Simulation summary

## Li2Ni3RhO6 [C2/m]
r2SCANh results
energy gap at the r²SCANh level: 1.11 eV
difference between the direct and fundamental band gaps (r2SCANh): 0.06 eV

## Pb2ZnF6 [I4/mmm]
HSE06 hybrid DFT results
average volume per atom: 14.1 Å3/atom

## trigonal BaTiFeAs2 [P3m1, No. 156]
r2SCAN meta-GGA results
remark: the magnetic order is undecided
largest site-resolved magnetic moment: 3.02 μB
saturation magnetic polarisation J_s: 0.20 T
Fermi-level spin polarization magnitude: 64 %
energy advantage of parallel spin alignment over the best alternative arrangement: 1 meV per magnetic atom

## L12 YPt3 [Pm-3m], compare: elements
DFT (PBEsol) results
PBEsol band gap: 0.00 eV

## trigonal NbVCl6 [P-31m, No. 162]
r2SCAN+U+rVV10 results
average volume per atom: 24.5 Å3/atom

## tetragonal RbCrF3 perovskite
r2SCAN+rVV10 results
average volume per atom: 14.9 Å3/atom

## YBO3 [R-3c]
r2SCAN meta-GGA results
magnetization M: 0.00 Bohr magnetons per atom

## hexagonal CaGaGe [P63/mmc, No. 194]
r2SCAN meta-GGA results
magnetization M: 0.00 Bohr magnetons per atom

## hexagonal Y2Co17
r2SCAN meta-GGA results
remark: the magnetic order is undecided
magnetization M: 1.50 Bohr magnetons per atom
experiment: saturation moment per atom = 1.41 μB (hexagonal)

## triclinic bismuth niobate
r2SCAN meta-GGA results
formation enthalpy: -2.30 eV/atom

## tetragonal PuMn2Ge2 [I4/mmm, No. 139]
r2SCAN meta-GGA results
average volume per atom: 18.5 Å3/atom

## tetragonal Li5GaSe4 [P-42m, No. 111]
HSEsol results
calculated band-gap energy: 2.99 eV
experiment: Li5GaSe4 (monoclinic Li5GaS4-type, P21/m): band gap = 3.2 eV (powder, diffuse reflectance spectroscopy)